DFT results

B2GP-PLYP-D3(BJ)//ωB97X-D3(BJ) run on electron-induced heterolytic cleavage LaOCl → LaO⁺ + Cl⁻ in the gas phase (remark: not checked against measurements) finished: thermochemical threshold Eth(0 K) = 6.68 eV
r2SCAN run on Ir (space group Fm-3m), under uniaxial compression along [110], all other stress components relaxed (remark: past the first instability in r2SCAN) finished: true stress in compression at 12% strain = 127.7 GPa, true stress in compression at 14% strain = 157.1 GPa, true stress in compression at 16% strain = 184.9 GPa, true stress in compression at 17.4% strain = 193.8 GPa, true stress in compression at 18% strain = 189.9 GPa, true stress in compression at 18.5% strain = 175.3 GPa
r2SCAN + T-matrix and Boltzmann transport run on zinc-blende AlP (space group F-43m), C on P's site, charge -1, no free-carrier scattering (remark: this method missed its lab check on dopants that give free carriers; the defect's scattering is probably a little low) finished: threshold defect concentration (10% decrease in lattice thermal conductivity κ_lat, 300 K) = 1.6e+19 cm⁻³, threshold defect concentration (50% decrease in lattice thermal conductivity κ_lat, 300 K) = 3e+20 cm⁻³
r2SCAN run on barium rhodium germanide (Ba3Rh4Ge16) (space group I4/mmm) finished: lattice parameter a = 6.568 Å, c = 22.182 Å [experimental value: a = 6.564, c = 22.037 Å (293 K, diffraction)]
a collision-limit estimate on r2SCAN-D4//PBE0-D3(BJ) with Lindemann falloff run on gas-phase reaction Al(iPr-amd)(CH3)2 → Al(CH3CH(CH3)NC(CH3)NCHCH3)(CH3)2 + CH3, iPr-amd: N,N'-diisopropylacetamidinate (remark: not checked against measurements) finished: log k upper limit (base 10, k in s⁻¹) at 300 °C and 100 Pa N2 = -5.9
B3LYP-D4/C-PCM run on the first transition state in the aqueous oxidation of the Si-H bond of Si(OSiH3)(SiH3)(OH)-H (a cluster model of silicon with oxygen) by HO2⁻, 3 further explicit waters, etchant at 1 mol/L, multistep oxidation; at this point: Si-O forms finished: r(Si–H_leaving) = 1.510 Å, absolute value of the imaginary frequency = 74 cm⁻¹, bond-forming Si–O distance = 2.228 Å, angle of the bond being formed to the leaving-group bond = 180 °
r2SCAN run on amorphous multicomponent oxide with In, Ga and Zn cations in a mole ratio of 1:3:2, O atom (bonded to 2 Ga and 1 Zn; 2.79 Å from the defect) at interstitial H (charge -1; as H on metal; nearest metals Zn at 1.7 Å, Zn at 2.1 Å, Ga at 2.5 Å, In at 3.2 Å and Zn at 3.4 Å) (remark: such values missed their lab check; a learned potential made the glass; usually not the lowest form at this charge) finished: ¹⁷O NMR quadrupolar coupling parameter C_Q = -3.82 MHz, electric field gradient asymmetry parameter = 0.87
optB88-vdW//rev-vdW-DF2 run on CH3C(ads) layer on TaN(10-11) (ε phase, N-term.), lateral cell area: 1.12 nm² (remark: not checked against measurements; the surface itself rearranges; at best metastable in rev-vdW-DF2; a forced packing, past saturation) finished: adlayer formation energy per adsorbate at 12.5/nm², with gaseous CH4 and H2 as reference states = 2.85 eV
r2SCAN run on alpha-quartz SiO2, Ge atom occupying a Si lattice site (GeSi), total magnetic moment 0 μB for q = 0 and 1 μB for q = -1 (remark: the same atoms are lower as another defect; one vibration describes it poorly; such values missed their lab check) finished: Huang–Rhys factor in charge state 0, starting from the geometry of charge state -1 = 87, effective mode energy in charge state 0, one-dimensional 0/-1 configuration coordinate = 28 meV, effective mode energy in charge state -1, one-dimensional 0/-1 configuration coordinate = 31 meV, full width at half maximum of the emission band at 0 K for hole capture at charge -1 = 0.71 eV
r2SCAN+rVV10 run on Ni_5 cluster on the clean GaN(10-10) surface, unreacted adsorbed state (remark: this method missed its lab check; the program warned about an electronic state) finished: energy of the heaped or upright form less the flat-lying form = 0.49 eV
DD-PBE0 + transition-state theory with r2SCAN prefactors run on interstitial H in amorphous In-Ga-Zn oxide (In:Ga:Zn = 1:3:6), 154-atom sample no. 4 (remark: a learned potential made the glass; the activation energy is too high, to judge by measurements) finished: log10 of the effective defect diffusivity in cm²/s at 100 °C, Fermi level at the conduction band minimum, including trapping at charge -1 = -30.9, log10 of the effective defect diffusivity in cm²/s at 200 °C, Fermi level at the conduction band minimum, including trapping at charge -1 = -24.4, log10 of the effective defect diffusivity in cm²/s at 300 °C, Fermi level at the conduction band minimum, including trapping at charge -1 = -20.2, log10 of the effective defect diffusivity in cm²/s at 400 °C, Fermi level at the conduction band minimum, including trapping at charge -1 = -17.2
r2SCAN + Boltzmann transport with a constant relaxation time run on intermetallic La6Pd13Zn4 (space group Im-3m), crystal structure from r2SCAN (remark: this method missed its lab check on Hall coefficients for a constant mean free path) finished: 295 K ordinary Hall coeff. (low field, − for electrons, + for holes) = 6.43 ×10⁻¹⁰ m³/C
HSE06 on r2SCAN geometries run on amorphous multicomponent oxide with In, Ga and Zn cations in a mole ratio of 3:1:2, Zn atom (bonded to 4 O; 3.97 Å from the defect) at an O vacancy (charge 0; the missing O was bonded to 3 In and 1 Zn; nearest metals Zn at 1.5 Å, In at 2.0 Å, In at 2.4 Å, In at 2.7 Å and In at 3.4 Å) (remark: such values missed their lab check; a learned potential made the glass; includes a lasting rearrangement of the glass) finished: ⁶⁷Zn quadrupole coupling C_Q (eQV_zz/h) = 24.8 MHz
rev-vdW-DF2 run on single Ti-for-Si substitution 0.4 Å under the terminating Sc plane of ScSi(010), axes c < a < b (remark: magnetic, but relaxed without spin) finished: Ti height above the topmost atoms of the clean surface = 0.05 Å, displacement Δr of Ti from its nominal lattice site = 0.45 Å, r(Ti–nearest Si) = 2.63 Å, r(Ti–nearest Sc) = 2.77 Å, partial charge on Ti from Bader analysis = -0.14 e, max. host atom displacement = 0.17 Å
rev-vdW-DF2//r2SCAN+rVV10 run on SiMe3(NMe2) adsorbed on fluorinated rutile TiO2(110), with 5.2 terminal F and 5.2 bridging F per nm², non-dissociative adsorption, θ = 0.87 nm⁻² (remark: not checked against measurements; the gap nearly closes, so it's sensitive to the cell and method; depends on the slab's thickness; the surface is metastable, as it has a lower form) finished: adsorption energy, defined as E(adsorbate/surface) − E(surface) − E(free adsorbate) = -0.90 eV
r2SCAN+rVV10 run on zinc-blende InSb, Ge atom occupying a Sb lattice site (GeSb) finished: Bader charge on Ge for defect charge state q = -1 = -0.51 e